crystal  space group  case  method  cell volume per atom [Å³ per atom]  experimental value
ScGe2SbTe5  P3m1  +1.2% biaxial strain in the (0001) plane  DFT (LDA)  28  -
zinc blende Si₀.₅Ge₀.₅  No. 216  -  DFT (LDA)  21  -
Ag1 B1 Pb1  No. 194  -  DFT-PBEsol  19  -
Ge1 O4 Zr1  No. 115  -  revPBE  11  Ge1 O4 Zr1 (I41/a): volume 10.41 Å³/atom (diffraction)